First-principles data

With DFT-PBEsol, we obtain for Pb8Cd2SeS5Te4 (space group Cm, #8) a volume per atom of 28 Å3/atom.
Calculations on NaPdSb (space group P63/mmc) with hybrid DFT (HSE06) yield a volume per atom of 20 Å3/atom.
Calculations on HfZrIr2Co2In2 (space group P-4m2, #115) (ε_biax = -0.8% in the (001) plane) with DFT (r2SCAN) yield a volume per atom of 16 Å3/atom.
With SevenNet-l3i5 (machine-learned potential), we obtain for LaCuO3 (space group Pm-3m) a volume per atom of 12 Å3/atom. Experiment gives LaCuO3 (P4/mmm) a volume of 11.59 Å³/atom (diffraction).